DFT-PBEsol run on SmScSi (I4/mmm) finished: mean atomic volume = 24 Å³ per atom [measured: volume 23.48 Å³/atom (diffraction)]
DFT (r2SCAN) run on Sr4O2TeSe (Amm2) finished: mean atomic volume = 27 Å³ per atom
MACE-MPA-0 (machine-learned potential) run on scandium niobate (ScNbO4) (C2/c) finished: mean atomic volume = 11 Å³ per atom
DFT-PBEsol run on TaRh3 (P6_3/mmc) finished: mean atomic volume = 14 Å³ per atom [measured: TaRh3 (Pm-3m): volume 14.38 Å³/atom (diffraction)]
DFT-PBEsol run on Ba4Zn2AgAl (Pmm2) finished: mean atomic volume = 34 Å³ per atom
DFT (r2SCAN) run on calcium titanium sulfide (CaTiS3) (I4/mcm) finished: mean atomic volume = 20 Å³ per atom
DFT (r2SCAN) run on CaBe2Ge2-type LaIr2Si2 finished: mean atomic volume = 18 Å³ per atom [measured: LaIr2Si2 (I4/mmm): volume 17.18 Å³/atom (diffraction)]
PET-MAD-S 1.6 (machine-learned potential) run on La4Cu6ZnCdSn8 (I-42m) finished: mean atomic volume = 22 Å³ per atom
DFT (r2SCAN) run on MgGe2SnSe4 (Cmmm) finished: mean atomic volume = 23 Å³ per atom
EAM (force field) run on Fe2Pt2Cu3Ni3 (Pm) finished: mean atomic volume = 12 Å³ per atom
DFT (r2SCAN) run on MgTiCuIn (P4mm) finished: mean atomic volume = 18 Å³ per atom
PET-OMat-S (machine-learned potential) run on AgSn2Se3 (Immm) finished: mean atomic volume = 25 Å³ per atom
SevenNet-l3i5 (machine-learned potential) run on MgBe2P2 (P-3m1) finished: mean atomic volume = 14 Å³ per atom
DFT-PBEsol run on Cd3Hg3S4Se2 (P1) finished: mean atomic volume = 26 Å³ per atom
DFT-PBEsol run on InAl3As4 (Pmm2) finished: mean atomic volume = 24 Å³ per atom
HISS run on Ca2Ru2BC (P4mm) finished: mean atomic volume = 20 Å³ per atom